revPBE gives monoclinic Ag3Ni2 [C2/m] a magnetic moment of 0.1 μB per atom.
DFT (PBEsol) predicts that monoclinic NiRuSi2(100) surface [P21] (13.7 Å thin film) has a work function Φ of 4.5 eV.
r2SCAN meta-GGA gives rutile-type silica(110) surface (5.9 Å thin film) a CBM depth below vacuum of 3.4 eV. When SiO2 (phase not stated) is measured, the electron affinity is 0.9 eV.
r2SCAN meta-GGA gives the (100) surface of monoclinic GaNbO4 (gallium niobate) [C2/m] (6.0 Å thin film) a VBM depth below vacuum of 7.9 eV.
MACE-MPA-0 (machine-learned potential) gives anti-rutile dititanium nitride a formation energy from the elements of -1.4 eV per atom. When it is measured, the formation enthalpy is -397.4 kJ/mol (handbook value quoted as experimental).
rev-vdW-DF2 gives neutral V_I in 2H-lead iodide (27-atom supercell at -3% (0001) epitaxial strain) an average outward breathing displacement of the defect's nearest neighbours of -0.214 angstrom and a maximum host-atom displacement of 0.273 angstrom.
PBE+D3(BJ) gives monoclinic W2NbS6 [Cm] an average distance between W and its 6 nearest neighbours of 2.409 angstrom.
DFT (PBE) gives rhombohedral Nb2Ta2C3(11-20) surface [R3m] (6.2 Å thin film) (remark: doubtful: it includes the strain energy of another functional's geometry) a specific surface energy of 3.3 J/m^2.
HSE06@PBE predicts that trigonal ordered Mg0.5Cd0.5Se(11-20) surface [P3m1] (6.5 Å thin film) has a calculated E_g^dir of 2.968 eV.
MEAM (force field) gives the (001) surface of Pd (palladium) (5.9 Å thin film) a specific surface energy of 1.7 J/m^2. In the lab, Pd (fcc, Fm-3m) shows a mean surface energy of 2.1 J/m².
DFT (PBE) gives neutral V_Fe in rhombohedral FeBiSc2O6 [R3] (simulation box of 40 atoms) a M_tot per cell of 14 Bohr magnetons and a largest atomic spin magnetic moment of 3.751 Bohr magnetons.
DFT (PBEsol) gives the (010) surface of Ca2AgZn [Amm2] (6.1 Å film) a density of states within about 0.2 eV of the Fermi energy of 0.887 states/eV per atom.
r2SCAN meta-GGA gives the (110) surface of Na3Cl2Br [I4/mmm] (11.4 Å film) a specific surface energy of 0.2 J/m^2.
DFT (PBE) gives orthorhombic NiCoSi4(100) surface [Pmmn] (7.6 Å thin film) an average nearest-neighbour interatomic distance of 2.321 angstrom, a height difference between the highest and lowest nuclei in the film of 5.857 angstrom and a minimum interatomic distance of 2.296 angstrom.
MACE-MPA-0 (machine-learned potential) gives trigonal CSi5 [P3m1] a mean atomic volume of 17 Å^3/atom.
DFT (PBEsol) predicts that rhombohedral AlInPAs(11-20) surface [R3m] (16.3 Å thin film) has a VBM depth below vacuum of 5.0 eV.
PET-OMAD-S (machine-learned potential) gives Pb_In in rhombohedral ordered In0.5Al0.5As [R3m] (biaxially strained by -1.2% in the (0001) plane ({111} in cubic notation), substituted fraction 1/7) a substitutional energy of 1.1 eV.
DFT (PBE) predicts that the (110) surface of chalcopyrite AgGaSe2 [I-42d] (4.3 Å film) has a specific surface energy of 0.2 J/m^2.
DFT (PBE) gives half-Heusler PtMnSb(110) surface (4.3 Å thin film) a calculated bandgap of 0.0 eV.
DFT (PBEsol) predicts that Al_Ge in hexagonal GaCaGe [P63/mmc] (on 1 of 12 sublattice sites) has a substitutional energy of 0.6 eV.
WC gives the (11-20) surface of BaAgAs [P63/mmc] (9.1 Å film) a VBM depth below vacuum of 3.1 eV.
DFT-LDA predicts that a 2D form of monoclinic ZrHfP2Cl2 [Pm] (1-layer slab) (remark: doubtful: it includes the strain energy of another functional's geometry) has a formation energy from the elements of -1.2 eV per atom.
DFT (PBEsol) predicts that monoclinic Zn2CdMgO4(010) surface [Cm] (6.6 Å thin film) has a specific surface energy of 1.0 J/m^2.
PBE+D3(BJ) gives a sheet of Sc2Sb2S3Te3 [Cm] (1 layer) a cleavage energy of 0.4 J/m^2.